Calculations on dreyerite (VBiO$_{4}$) (+2.25% isotropic strain within the (001) plane) with vdW-DF-cx yield a volume per atom of 15.2 Å³/atom. Measurements on unstrained VBiO4 (I41/amd) find a volume of 14.63 Å³/atom (diffraction).